HSE06 hybrid DFT run on trigonal TlCuAu₂S₂ [#162] finished: calculated bandgap energy = 1.68 eV
HSE06 hybrid DFT run on Cs5Au3O2 [Pbam] finished: calculated direct band gap = 1.82 eV
r2SCAN+D4 run on CN2S2Cl2 [Pbcm] finished: heat of formation = 0.07 eV atom⁻¹
DFT-LDA run on baddeleyite-type TiO₂ finished: calculated direct band gap = 2.26 eV; vs expt.: TiO2 (anatase, I41/amd): smallest direct gap = 3.5 eV
r2SCAN meta-GGA run on Sr2YbRuO6 [P21/c] finished: spin polarisation of the current along its most favourable direction = 0.0 %, maximum altermagnetic splitting ΔE_max = 0.00 eV, average altermagnetic spin splitting = 0.000 eV, energy gain of the most stable altermagnetic configuration over the lowest non-altermagnetic one = -1.1 meV per magnetic atom
r2SCAN meta-GGA run on ErNi4P2 [P42/mnm] finished: D_calc = 8.78 g/cm3, E_hull (compound itself excluded from the hull) = -1 meV per atom, density of states at the Fermi energy = 0.69 per eV per atom
r2SCAN+U run on perovskite LaNiO₃ [#167] finished: maximum atomic magnetic moment μ_max = 1.24 Bohr magnetons, magnitude of the spin polarisation P at the Fermi energy = 100 %
HSEsol run on monoclinic MgZnTeSe [#9] finished: calculated direct band gap = 2.69 eV, D_calc = 4.54 g/cm3, E_hull (compound itself excluded from the hull) = 65 meV per atom
r2SCAN+U run on hexagonal MnO [#194] finished: heat of formation = -1.91 eV atom⁻¹; vs expt.: MnO (manganosite, Fm-3m): formation enthalpy = -92 kcal/mol, or -1.99 eV/atom (298 K)
r2SCAN+rVV10 run on orthorhombic HgAuTeI [#24] finished: average volume per atom = 34.4 Å3/atom
r2SCAN meta-GGA run on orthorhombic Fe₃O₄ [#65] finished: average volume per atom = 10.6 Å3/atom; vs expt.: Fe3O4 (Fd-3m): volume = 10.56 Å³/atom (diffraction)
r2SCAN+rVV10 run on CsPd2P2 [Cmcm], no spin finished: heat of formation = -0.59 eV atom⁻¹
DFT (PBE) run on orthorhombic Re₃P [#63] finished: average volume per atom = 14.1 Å3/atom
r2SCAN meta-GGA run on cubic Na₃AuO [#221] finished: magnetization M = 0.00 μ_B/atom
r2SCAN+rVV10 run on monoclinic FeAlO₃(OH) [#12] finished: D_calc = 4.32 g/cm3, cohesive energy = 5.22 eV atom⁻¹
r2SCAN meta-GGA run on tetragonal Ni₃Be [#123] (remark: the magnetic order is undecided) finished: maximum atomic magnetic moment μ_max = 0.74 Bohr magnetons, Js = 0.00 T, magnitude of the spin polarisation P at the Fermi energy = 0.0 %, lowest energy among non-FM spin configurations, referenced to FM = -4 meV per magnetic atom
r2SCAN meta-GGA run on trigonal SrCo₃O₆ [#162] finished: average volume per atom = 11.9 Å3/atom
r2SCAN+U run on monoclinic NaNi₂TeO₆ [#5] finished: average volume per atom = 13.0 Å3/atom
r2SCAN+rVV10 run on orthorhombic Tb₂Se₂S [#71] finished: average volume per atom = 27.8 Å3/atom
HSE06 hybrid DFT run on tetragonal HgB₂S₄ [#82] finished: calculated bandgap energy = 2.58 eV
r2SCAN+rVV10 run on Lu2NBr2 [P-3m1] finished: transport spin polarization (negative if minority spins dominate) = 0.0 %
r2SCAN meta-GGA run on tetragonal Fe₃As [#82] finished: average volume per atom = 13.1 Å3/atom
HSEsol run on CuZnBS3 [Cc] finished: heat of formation = -0.63 eV atom⁻¹
PBEsol+DMFT at 600 K with a fixed double counting run on LaMnCuGe2 [I-4m2], double counting: fixed, kelvin: 600 finished: magnetic-ion character at the poorer band edge in DMFT, set to 0 if gapless or if a wide band determines the gap = 0.0 %
r2SCAN meta-GGA run on Ti3Fe13Co4 [I4/mcm] finished: magnetization M = 2.02 μ_B/atom
r2SCAN meta-GGA run on MgFe6Ge6 [P6/mmm] finished: magnetization M = 0.00 μ_B/atom
DD-RSH-CAM with spin-orbit coupling run on orthorhombic SnBr₂ [#62] finished: calculated bandgap energy = 3.58 eV; vs expt.: band gap = 3.5 eV (single crystal, 300 K, optical absorption)
r2SCAN+rVV10 run on tetragonal YBiO₂Br₂ [#129] finished: calculated bandgap energy = 2.80 eV
r2SCAN+rVV10 run on hexagonal LuBiCl₆ [#174] finished: heat of formation = -1.89 eV atom⁻¹
r2SCAN+U run on monoclinic Na₂Fe₃O₆ [#12] finished: D_calc = 4.07 g/cm3, E_hull (compound itself excluded from the hull) = 44 meV per atom
r2SCAN meta-GGA run on hexagonal LiC₆ [#191] finished: average volume per atom = 8.4 Å3/atom
DFT (PBEsol) run on dolomite-type SrSn(BO₃)₂ finished: PBEsol temperature derivative of pressure at constant volume and 300 K = 1.44 MPa/K